First-principles data

CaRh2S6 (space group P-31m, #162) by DFT-r2SCAN -> volume 19 Å^3/atom
TaSb2PO10 (space group Fmmm), at 8 GPa by DFT-PBEsol -> volume 11 Å^3/atom
PdNi2Au2In (space group P3m1) by SevenNet-l3i5 (machine-learned potential) -> volume 16 Å^3/atom
ZnLi7 (space group Fm-3m) by DFT-r2SCAN -> volume 18 Å^3/atom
C2H6Br2SSe (space group P2_1/c, #14), at 1.5 GPa by r2SCAN+D3(BJ)-ATM -> volume 14 Å^3/atom [observed: C2H6Br2SSe (P21/c) at ambient pressure: volume = 14.88 Å³/atom (100 K, diffraction)]
orthorhombic inverse perovskite Ca3SiO (space group Pnma, #62), -0.75% uniaxial strain along [100] by vdW-DF2 -> volume 22 Å^3/atom [observed: unstrained Ca3SiO (Pnma): volume = 20.98 Å³/atom (diffraction)]
LaLuCu2O4 (space group P-3m1, #164) by DFT-HSE06 -> volume 16 Å^3/atom
Mg3Cd2HgSe6 (space group P3m1, #156), at 8 GPa by BLYP -> volume 26 Å^3/atom
TaRu4Al3 (space group P4/mmm) by PET-OMAD-S (machine-learned potential) -> volume 14 Å^3/atom
6R-TaSe2, -0.5% uniaxial strain along [11-20] by rVV10 -> volume 23 Å^3/atom [observed: unstrained TaSe2 (P63/mmc): volume = 21.75 Å³/atom (diffraction)]
Hf2NbSb (space group P4/mmm, #123) by PET-OMat-S (machine-learned potential) -> volume 21 Å^3/atom
beta-PbO2 by MACE-MPA-0 (machine-learned potential) -> volume 15 Å^3/atom [observed: volume = 13.87 Å³/atom (diffraction)]
Ni5Mn2Sb (space group I4/mmm, #139) by DFT-PBEsol -> volume 12 Å^3/atom
Pd2NiSn (space group P4/mmm, #123) by DFT-PBEsol -> volume 15 Å^3/atom
PtCu (space group C2, #5) by SevenNet-0 (machine-learned potential) -> volume 14 Å^3/atom
Pt2Ag3 (space group I4/mmm, #139) by AM05 -> volume 16 Å^3/atom